- In4NPAs2 (Cm): PET-OMat-S (machine-learned potential) Hill-averaged shear modulus G_H 27.85 GPa, Young's modulus (Voigt–Reuss–Hill average) 72.11 GPa, maximum phonon frequency at Γ (simulation cell) 450.6 cm-1, energy per atom referenced to the Pm-ordered phase with 62% unlike pairs 14.21 meV per atom
- CaRuO3 (I4/mcm): revTPSS net magnetic moment μ 0.10 μ_B/atom
- CuGaTe2 (I41/amd): r2SCAN meta-GGA atomic volume 22.6 Å3/atom
- GaAlAsSb (R3m): r2SCAN+rVV10 conduction-band effective mass 0.23 mₑ
- TiTaAl2 (C2/m): r2SCAN meta-GGA atomic volume 16.2 Å3/atom
- AuBiAsCl (R3m): PBE+D3(BJ) hole effective mass (harmonic mean over directions) 0.626 mₑ
- GeSi7 (Pmm2), +3% shear strain between [100] and [010]: AM05 total energy per atom referenced to zero strain 2.672 meV per atom, τ 1.399 GPa
- H12CuSnN2O6 (P-1), +1.5% biaxial strain in the (100) plane: rev-vdW-DF2 atomic volume 7.9 Å3/atom [expt.: unstrained H12CuSnN2O6 (P-1): volume 7.88 Å³/atom (diffraction)]